Calculated properties

an independent-particle absorption spectrum (r2SCAN+rVV10, shifted to HSE06's gap) run on Rb3PdC2F [P4/mmm] finished: birefringence at 589 nm = 1.842, computed height of the onset of absorption above the band gap = 0.25 eV
an independent-particle absorption spectrum (r2SCAN+rVV10, shifted to HSE06's gap) run on CdP4 [P2_1/c] finished: birefringence at 589 nm = 0.309, refractive index at 589 nm = 3.81, computed height of the onset of absorption above the band gap = 0.27 eV
an independent-particle absorption spectrum (r2SCAN, shifted to HSE06's gap) run on Ba3Ge2O4Te3 [R3m] finished: birefringence at 589 nm = 0.365, refractive index at 589 nm = 2.32, computed height of the onset of absorption above the band gap = 0.14 eV
an independent-particle absorption spectrum (r2SCAN+rVV10, shifted to HSE06's gap) run on HgInGaSe2 [Pmn2_1] finished: birefringence at 589 nm = 0.198, refractive index at 589 nm = 3.23, computed height of the onset of absorption above the band gap = 0.37 eV
an independent-particle absorption spectrum (r2SCAN, shifted to HSE06's gap) run on Li2B2S5 [Cmcm] finished: birefringence at 589 nm = 0.478, refractive index at 589 nm = 2.13, computed height of the onset of absorption above the band gap = 0.19 eV
an independent-particle absorption spectrum (r2SCAN, shifted to HSE06's gap) run on Sn2ClF3 [P2_13] finished: birefringence at 589 nm = 0.000, refractive index at 589 nm = 2.01, computed height of the onset of absorption above the band gap = 0.02 eV
an independent-particle absorption spectrum (r2SCAN+rVV10, shifted to HSE06's gap) run on InGaS2 [R3m] finished: birefringence at 589 nm = 0.229, refractive index at 589 nm = 2.74, computed height of the onset of absorption above the band gap = 0.13 eV
an independent-particle absorption spectrum (r2SCAN, shifted to HSE06's gap) run on RbYCdSe3 [Cmcm] finished: birefringence at 589 nm = 0.164, refractive index at 589 nm = 2.44, computed height of the onset of absorption above the band gap = 0.11 eV
an independent-particle absorption spectrum (r2SCAN, shifted to HSE06's gap) run on MgSn4O2(BO3)2 [P-4] finished: birefringence at 589 nm = 0.109, refractive index at 589 nm = 2.14, computed height of the onset of absorption above the band gap = 0.35 eV
an independent-particle absorption spectrum (r2SCAN, shifted to HSE06's gap) run on YAgS2 [Pnma] finished: birefringence at 589 nm = 0.095, refractive index at 589 nm = 2.61, computed height of the onset of absorption above the band gap = 0.15 eV
an independent-particle absorption spectrum (r2SCAN, shifted to HSE06's gap) run on Rb3SnP3S8 [Cmcm] finished: birefringence at 589 nm = 0.368, refractive index at 589 nm = 2.39, computed height of the onset of absorption above the band gap = 0.41 eV
an independent-particle absorption spectrum (r2SCAN, shifted to HSE06's gap) run on SrMg2MoN4 [I-42m] finished: birefringence at 589 nm = 0.017, refractive index at 589 nm = 2.49, computed height of the onset of absorption above the band gap = 0.05 eV
an independent-particle absorption spectrum (r2SCAN, shifted to HSE06's gap) run on Hg3Ge3Si5O17 [C2] finished: birefringence at 589 nm = 0.608, refractive index at 589 nm = 2.04, computed height of the onset of absorption above the band gap = 0.65 eV
an independent-particle absorption spectrum (r2SCAN+rVV10, shifted to HSE06's gap) run on (BrCl)2(BrF3) [P1] finished: birefringence at 589 nm = 0.954, refractive index at 589 nm = 2.08, computed height of the onset of absorption above the band gap = 0.08 eV
an independent-particle absorption spectrum (r2SCAN, shifted to HSE06's gap) run on TiNbSbO6 [Cc] finished: birefringence at 589 nm = 0.094, refractive index at 589 nm = 2.44, computed height of the onset of absorption above the band gap = 0.08 eV
an independent-particle absorption spectrum (r2SCAN+rVV10, shifted to HSE06's gap) run on CaSnSiS4 [P2_1] finished: birefringence at 589 nm = 0.052, refractive index at 589 nm = 2.79, computed height of the onset of absorption above the band gap = 0.13 eV
an independent-particle absorption spectrum (r2SCAN+rVV10, shifted to HSE06's gap) run on alpha-P4S4 finished: birefringence at 589 nm = 0.072, refractive index at 589 nm = 2.62, computed height of the onset of absorption above the band gap = 0.17 eV
an independent-particle absorption spectrum (r2SCAN+rVV10, shifted to HSE06's gap) run on SbSeBr [Pnma] finished: birefringence at 589 nm = 0.536, refractive index at 589 nm = 3.46, computed height of the onset of absorption above the band gap = 0.37 eV
r2SCAN run on BaNb2WSe6 [P-6], gap: own, wavelength: 589, thickness: 500 finished: birefringence at 589 nm = 1.475
an independent-particle absorption spectrum (r2SCAN+rVV10, shifted to HSE06's gap) run on TaSe2Br2 [C2/m] finished: birefringence at 589 nm = 0.315, refractive index at 589 nm = 2.72, computed height of the onset of absorption above the band gap = 0.15 eV
an independent-particle absorption spectrum (r2SCAN, shifted to HSE06's gap) run on SnWO4 [C2/c] finished: birefringence at 589 nm = 0.214, refractive index at 589 nm = 2.36, computed height of the onset of absorption above the band gap = 0.07 eV
an independent-particle absorption spectrum (r2SCAN, shifted to HSE06's gap) run on BrF3 [Cmc2_1] finished: birefringence at 589 nm = 0.529, refractive index at 589 nm = 1.74, computed height of the onset of absorption above the band gap = 0.61 eV
an independent-particle absorption spectrum (r2SCAN, shifted to HSE06's gap) run on ScOBr [Pmmn] finished: birefringence at 589 nm = 0.185, refractive index at 589 nm = 1.95, computed height of the onset of absorption above the band gap = 0.33 eV
an independent-particle absorption spectrum (r2SCAN, shifted to HSE06's gap) run on alpha-Ca3Al2N4 finished: birefringence at 589 nm = 0.053, refractive index at 589 nm = 2.29, computed height of the onset of absorption above the band gap = 0.29 eV
an independent-particle absorption spectrum (r2SCAN+rVV10, shifted to HSE06's gap) run on K2SnTe5 [I4/mcm] finished: birefringence at 589 nm = 0.640, refractive index at 589 nm = 2.72, computed height of the onset of absorption above the band gap = 0.19 eV
an independent-particle absorption spectrum (r2SCAN, shifted to HSE06's gap) run on TiSb2O5 [Pbcn] finished: birefringence at 589 nm = 0.120, refractive index at 589 nm = 2.71, computed height of the onset of absorption above the band gap = 0.09 eV
an independent-particle absorption spectrum (r2SCAN+rVV10, shifted to HSE06's gap) run on vacancy-ordered double perovskite Cs2SnCl6 finished: birefringence at 589 nm = 0.000, refractive index at 589 nm = 1.77, computed height of the onset of absorption above the band gap = 0.36 eV; vs measured: refractive index = 1.672 (powder, at 589 nm, grain immersion in white light)
an independent-particle absorption spectrum (r2SCAN, shifted to HSE06's gap) run on cubic CdO2 [Pa-3] finished: birefringence at 589 nm = 0.000, refractive index at 589 nm = 1.95, computed height of the onset of absorption above the band gap = 0.08 eV
an independent-particle absorption spectrum (r2SCAN+rVV10, shifted to HSE06's gap) run on KAuS [Cmcm] finished: birefringence at 589 nm = 0.473, refractive index at 589 nm = 2.33, computed height of the onset of absorption above the band gap = 0.48 eV
an independent-particle absorption spectrum (r2SCAN, shifted to HSE06's gap) run on BaTi(AsO4)2 [C2/m] finished: birefringence at 589 nm = 0.049, refractive index at 589 nm = 1.87, computed height of the onset of absorption above the band gap = 0.46 eV
an independent-particle absorption spectrum (r2SCAN, shifted to HSE06's gap) run on Ba3MgTe2F4 [I-4m2] finished: birefringence at 589 nm = 0.067, refractive index at 589 nm = 2.11, computed height of the onset of absorption above the band gap = 0.74 eV
an independent-particle absorption spectrum (r2SCAN, shifted to HSE06's gap) run on ZnO finished: birefringence at 589 nm = 0.004, refractive index at 589 nm = 2.05, computed height of the onset of absorption above the band gap = 0.01 eV; vs measured: size of the birefringence = 0.016 (hexagonal, at 589 nm), refractive index = 2 (zincite)